{"formula": "Na₂FrP", "sg": "Pmmn", "case": "neutral native Na interstitial, pure-element reservoirs, 32-atom supercell", "xc": "HSE06 hybrid DFT", "remark": "doubtful: it includes the strain energy of another functional's geometry", "formation energy [eV]": 1.27}
{"formula": "Cu₃Ni₂Rh₂", "sg": "C2/m", "xc": "GGA-PBEsol", "average volume per atom [Å^3/atom]": 11.9}
{"formula": "InZn₂PN₄", "sg": "Pmn2₁", "xc": "PET-MAD-S 1.6 (machine-learned potential)", "average volume per atom [Å^3/atom]": 11.5}
{"formula": "Mg2Zn3Se4Te", "sg": "R3m", "case": "(11-20) surface, 6.2 Å film", "xc": "HSE06 hybrid DFT", "surface energy per unit area [J/m^2]": 0.35}
{"formula": "MnMoAs", "sg": "F4̄3m", "xc": "PET-OMat-S (machine-learned potential)", "formation energy per atom [eV atom⁻¹]": -0.19}
{"formula": "MnRhCoZn", "sg": "F-43m", "case": "(110) surface, 4.1 Å film", "xc": "HSE06 hybrid DFT", "theoretical band gap [eV]": 0.00}
{"formula": "(010)-oriented Cd₃S₂Se surface", "sg": "Fdd2", "case": "12.5 Å thick layer", "xc": "HSE06 hybrid DFT", "nearest-neighbor distance averaged over all atoms [Å]": 2.526, "height difference between the highest and lowest nuclei in the film [Å]": 10.95, "minimum atomic pair distance r_min [Å]": 2.463}
{"formula": "ZrSe3", "sg": "P21/m", "case": "Sn substituting for Se (site 2 of 3), 1 in 24", "xc": "HSE06+D3(BJ)", "theoretical energy gap between occupied and unoccupied states [eV]": 0.000}
{"formula": "TlKSe₂", "sg": "I4/mcm", "case": "substitutional Pb impurity at the Tl site, 1 out of 8", "xc": "rev-vdW-DF2", "theoretical largest gap near E_F [eV]": 0.435, "theoretical energy gap between occupied and unoccupied states [eV]": 0.000}
{"formula": "SnTi₂In₃O₆", "sg": "C2/m", "xc": "DFT-LDA", "theoretical band gap [eV]": 0.00}
{"formula": "L12 Pd₃Fe", "case": "substitutional Sc impurity at the Pd site, 1 out of 24", "xc": "optPBE-vdW", "remark": "doubtful: it includes the strain energy of another functional's geometry", "ΔE_sub [eV]": -1.87}
{"formula": "BaMgGe", "sg": "P4/nmm", "xc": "HSE12", "average volume per atom [Å^3/atom]": 28.8, "experiment": "volume 28.42 Å³/atom (diffraction)"}
{"formula": "Mo₂W₅Nb", "sg": "I4/mmm", "case": "substitutional Sc impurity at the Nb site, 1 out of 4", "xc": "r2SCAN+rVV10", "density of electronic states g(E) within roughly 0.4 eV on either side of the Fermi level [states/eV per atom]": 0.417}
{"formula": "Al₃GaInY₂N₇", "sg": "Cm", "xc": "PET-MAD-S 1.6 (machine-learned potential)", "shear sound speed (polycrystalline) [km/s]": 3.517, "Debye temperature (elastic) [K]": 497.0}
{"formula": "(100)-oriented NiBaSi surface", "sg": "P4/nmm", "case": "12.0 Å thick layer", "xc": "rMS-RPBEl", "vacuum work function [eV]": 2.53}
{"formula": "(110)-oriented RuWTa₄ surface", "sg": "P4/mmm", "case": "6.8 Å thick layer", "xc": "r2SCAN+SOC", "vacuum work function [eV]": 4.68}
{"formula": "Y4InSeS2", "sg": "I-4m2", "xc": "GGA-PBEsol", "formation energy per atom [eV atom⁻¹]": -1.62}
{"formula": "(001)-oriented MgBaO₂ surface", "sg": "Pnma", "case": "18.0 Å thick layer", "xc": "HSE06 hybrid DFT", "EA [eV]": 1.43}
{"formula": "SnCdCl₆", "sg": "R3̄", "xc": "HSE12", "theoretical band gap [eV]": 3.68}
{"formula": "(010)-oriented ZnAuCaSr surface", "sg": "Amm2", "case": "4.3 Å thick layer", "xc": "GGA-PBEsol", "density of electronic states g(E) within roughly 0.2 eV on either side of the Fermi level [states/eV per atom]": 0.744}
{"formula": "Ba4Mg3Ag", "sg": "P4/mmm", "case": "(110) surface, 8.9 Å film", "xc": "r2SCAN meta-GGA", "density of electronic states g(E) within roughly 0.2 eV on either side of the Fermi level [states/eV per atom]": 1.098}
{"formula": "V₂KBr₃Cl₃", "sg": "Cm", "xc": "HSE06 hybrid DFT", "maximum local spin moment [μ_B]": 2.332}
{"formula": "ε-Fe₃C", "case": "neutral native C interstitial, carbon-rich, 24 atoms/cell", "xc": "r2SCAN meta-GGA", "remark": "doubtful: the cell's symmetry or starting geometry may have kept it from a lower structure", "formation energy [eV]": 2.00}
{"formula": "WCr₃Mn₂B₈", "sg": "C2", "xc": "PET-OMat-S (machine-learned potential)", "Voigt–Reuss–Hill shear modulus [GPa]": 158.5, "Hill-averaged Young's modulus [GPa]": 396.9, "highest Γ-point phonon frequency of the simulation cell [cm⁻¹]": 922.3, "mixing energy relative to MnCr₂B₄ and MnW₂B₄ in the Immm structure [meV/atom]": 14.43, "Poisson's ratio (Hill)": 0.252, "polycrystalline P-wave velocity [km/s]": 7.928}
{"formula": "Hf2VS4Se2", "sg": "C2/m", "case": "sheet, 1 layer", "xc": "HSEsol", "remark": "doubtful", "EA [eV]": 5.70}
{"formula": "Na₂RbCsSe₂", "sg": "P4mm", "case": "neutral Na on the Rb site, simulation box of 24 atoms", "xc": "HSE06 hybrid DFT", "theoretical largest gap near E_F [eV]": 2.704, "theoretical energy gap between occupied and unoccupied states [eV]": 2.704}
{"formula": "InGeTe₃", "sg": "P2₁/m", "xc": "optB86b-vdW", "density of electronic states g(E) within roughly 0.2 eV on either side of the Fermi level [states/eV per atom]": 0.360}
{"formula": "wolframite-type WMgO₄", "case": "substitutional Re impurity at the Mg site, 1 out of 4", "xc": "r2SCAN meta-GGA", "a-axis lattice constant [Å]": 4.662, "b-axis lattice constant [Å]": 5.676, "c-axis length [Å]": 4.979, "average distance from the dopant site to its 6 nearest neighbors [Å]": 2.030, "relative change in volume per atom [%]": 0.481}
{"formula": "Na4GaI5", "sg": "C2/m", "case": "(100) surface, 19.7 Å film", "xc": "MS1", "remark": "doubtful: it includes the strain energy of another functional's geometry", "surface energy per unit area [J/m^2]": 0.26}
{"formula": "Sc2Co3Ga", "sg": "R-3m", "case": "Zr substituting for Sc, 1 in 8", "xc": "HSE06 hybrid DFT", "density of electronic states g(E) within roughly 0.4 eV on either side of the Fermi level [states/eV per atom]": 0.500}
{"formula": "Mg₄As₃", "sg": "I4̄3d", "case": "substitutional Pb impurity at the Mg site, 1 out of 16", "xc": "r2SCAN meta-GGA", "ΔE_sub [eV]": 1.45}
{"formula": "Sn₂PbS₂Se", "sg": "P2₁", "case": "neutral Sn vacancy, pure-element reservoirs, 24-atom supercell", "xc": "rev-vdW-DF2", "remark": "doubtful: it includes the strain energy of another functional's geometry", "formation energy [eV]": 1.37}